First-principles data

SrPtCuGa2 [P4/nmm] by r²SCAN => a 4.414 angstrom, cell parameter along the c axis 9.929 angstrom
Cs$_{2}$PbBrI$_{3}$ (010) surface [Immm], film thickness 9.3 Å by HSE06 => calculated E$_{g}$ (direct) 2.896 eV
Sr2Ir3PtGa4 [P-4m2] by r²SCAN => average DOS within approximately ±0.4 eV of the Fermi level 0.352 states/eV per atom
AgCd$_{2}$GaS$_{4}$ [Pmn2$_{1}$], substitutional C on the S site (CS) (site 1 of 3), 1/16 substitution by r²SCAN => net magnetic moment of the simulation cell (spin only) 2 μ_B
YZr$_{5}$Zn$_{6}$ (001) surface [Immm], film thickness 21.2 Å by r²SCAN => WF 4.14 eV
CsCl-type NpAs [Pm-3m], (110) surface, 14.6 Å film by r²SCAN => WF 3.79 eV
CaTa$_{2}$O$_{6}$ [C2/m] by r²SCAN => cell volume per atom 13.8 Å^3/atom [lab value: CaTa2O6 (Pnma): volume 12.41 Å³/atom (diffraction)]
Mg$_{11}$InY$_{16}$Ga$_{4}$ [I4/mmm] by rev-vdW-DF2 => average DOS within approximately ±0.4 eV of the Fermi level 0.890 states/eV per atom
AgGaBr$_{2}$I$_{2}$ [P1], neutral antisite Ga on the Ag sublattice (GaAg), 30-atom supercell, referenced to the pure elements by GGA-PBEsol => energy of formation 0.10 eV
Mg$_{2}$Al$_{2}$S$_{2}$Se$_{3}$ [P-3m1] by HISS => calculated band-gap energy 2.76 eV
Ca$_{4}$ZnAl [P4/mmm] by MACE-MPA-0 (machine-learned potential) (remark: without LO-TO splitting) => highest phonon wavenumber at q = 0 (without LO–TO splitting) 198 cm^-1
H-phase Ti$_{2}$AlN, substitutional Se on the N site (SeN), 1/8 substitution by r²SCAN+rVV10 => average DOS within approximately ±0.4 eV of the Fermi level 0.443 states/eV per atom
Ta$_{2}$W$_{2}$Mo [R-3m], substitutional vanadium on the W site, 1/14 substitution by r²SCAN => substitution energy E$_{sub}$ 0.23 eV
NbSe [P-6m2] by r²SCAN => average DOS within approximately ±0.4 eV of the Fermi level 0.646 states/eV per atom, G$_{H}$ 86.79 GPa, polycrystalline Young's modulus (Hill) 220.2 GPa, C$_{11}$ 238.7 GPa, C$_{12}$ 95.32 GPa, C$_{13}$ 114.5 GPa
BaSnS$_{3}$ (010) surface [Pnma], film thickness 7.9 Å by r²SCAN+D3(BJ) => VBM depth below vacuum 5.60 eV
RuPdGa2 [Fm-3m], (110) surface, 6.4 Å film by r²SCAN => WF 4.80 eV
MgNiN [P4$_{2}$/mmc], substitutional Mn on the Mg site (MnMg), 1/8 substitution by LDA => average DOS within approximately ±0.4 eV of the Fermi level 0.598 states/eV per atom, spin polarization near the Fermi level 4.31 %, net magnetic moment of the simulation cell (spin only) 0.372 μ_B, maximum site-projected spin moment 2.144 μ_B
Co$_{2}$Ge (001) surface [P4/nmm], film thickness 5.8 Å by HSE06 => WF 4.73 eV
Ti$_{3}$WAl$_{2}$C$_{2}$ [P3m1], substitutional Zr on the Ti site (ZrTi) (site 2 of 3), 1/12 substitution by AM05 (remark: doubtful: it includes the strain energy of another functional's geometry) => substitution energy E$_{sub}$ 0.46 eV
Mg2CdZn2Se5 [Imm2], (100) surface, 8.2 Å film by r²SCAN => VBM depth below vacuum 6.18 eV
L12 TaCo3 [Pm-3m], V substituting for Ta, 1 in 8 by r²SCAN+rVV10 (remark: doubtful: it includes the strain energy of another functional's geometry) => substitution energy E$_{sub}$ 0.42 eV
Cs$_{2}$RbI$_{3}$Br$_{6}$ [C2/m] by r²SCAN+D3(BJ) (remark: doubtful: it includes the strain energy of another functional's geometry) => formation energy -1.35 eV per atom
MgPtAgGa [F-43m], (110) surface, 11.1 Å film by r²SCAN+SOC (remark: doubtful: it includes the strain energy of another functional's geometry) => specific surface energy 0.93 J/m^2
LaNiAl$_{4}$Ge$_{2}$ (10-10) surface [R-3m], film thickness 5.9 Å by MS0 => calculated band-gap energy 0.00 eV
TaCo (110) surface [Cmcm], film thickness 12.7 Å by WC => WF 3.74 eV
CaPt$_{3}$P (100) surface [I4mm], film thickness 4.0 Å by HSEsol+SOC => WF 3.90 eV
Na$_{3}$GaI$_{4}$ [I4/mmm], neutral Na-site vacancy (VNa) (site 1 of 2), periodic cell with 32 atoms by BEEF-vdW (remark: doubtful: the moment doesn't fit the electron count, so bands are partly filled on this k-mesh) => net magnetic moment of the simulation cell (spin only) 0.542 μ_B, maximum site-projected spin moment 0.039 μ_B
α-PbO2-type GeO2 [Pbcn] by r²SCAN => calculated band-gap energy 2.72 eV [lab value: GeO2 (rutile, P42/mnm): band gap 4.68 eV]
BaZnSn$_{2}$ (001) surface [Cmcm], film thickness 7.1 Å by r²SCAN (remark: doubtful) => average DOS within approximately ±0.2 eV of the Fermi level 0.505 states/eV per atom
NpAsSe [P4/nmm], neutral As-site vacancy (VAs), periodic cell with 24 atoms by GGA-PBEsol => avg. 1NN radial relaxation around the defect (+ outward, − inward) 0.002 angstrom, largest atomic shift in the host crystal 0.057 angstrom
orthorhombic C1 Ce1 P1 Ru2 [Cmcm] by PET-OMat-S (machine-learned potential) => cell volume per atom 15.1 Å^3/atom
Pb2CdSnTe4 [P4mm], (110) surface, 15.8 Å film by HSE06 (remark: doubtful) => calculated E$_{g}$ (direct) 1.047 eV